{"compound": "Pt", "space_group": "Fm-3m", "method": "rev-vdW-DF2", "lattice constant a [Å]": 3.950, "lab value": "a = 3.92 Å (cubic)"}
{"compound": "ScCl3", "space_group": "R-3", "method": "optB88-vdW", "calculated band gap [eV]": 3.55}
{"compound": "Re4Si7", "space_group": "Cm", "method": "r2SCANh", "lattice constant a [Å]": 23.096, "lattice parameter b [Å]": 3.130, "lattice constant c [Å]": 8.268, "lattice parameter β [deg]": 92.83}
{"compound": "theta-Fe4Al13", "space_group": "C2/m", "method": "LAK", "mean atomic volume [Å^3/atom]": 14.6}
{"compound": "Cu3KS2", "space_group": "C2/m", "method": "LAK", "mean atomic volume [Å^3/atom]": 18.7, "lab value": "volume 18.23 Å³/atom (diffraction)"}
{"compound": "marcasite-type RuSb2", "space_group": "Pnnm", "method": "r2SCAN, corrected for spin-orbit coupling", "calculated minimum direct band gap [eV]": 0.61, "lab value": "smallest direct gap 0.79 eV (orthorhombic marcasite-type, single crystal, along c, infrared reflectivity)"}
{"compound": "Ru4LaP12", "space_group": "Im-3", "method": "vdW-DF2", "mean atomic volume [Å^3/atom]": 17.2}
{"compound": "Mo2N", "space_group": "I41/amd", "method": "OFR2", "E_form [eV per atom]": -0.37, "lab value": "formation enthalpy -81.9 kJ/mol, or -0.283 eV per atom (at 298 K, by combustion calorimetry)"}
{"compound": "TiRh3", "space_group": "Pm-3m", "method": "r2SCAN", "lattice constant a [Å]": 3.821, "lab value": "a = 3.821 Å (AuCu3 type)"}
{"compound": "AlNb4C3 MAX phase", "method": "LAK", "lattice constant a [Å]": 3.162, "lattice constant c [Å]": 24.477, "lab value": "a = 3.12, c = 24.12 Å (MAX phase)"}
{"compound": "MgB4", "space_group": "Pnma", "method": "BLYP", "E_form [eV per atom]": -0.18, "lab value": "formation enthalpy -25.1 kcal/mol (298 K, high-temperature equilibrium)"}
{"compound": "monoclinic Ga2S3", "space_group": "Cc", "method": "HSE06", "calculated band gap [eV]": 2.93, "lab value": "band gap 2.8 eV"}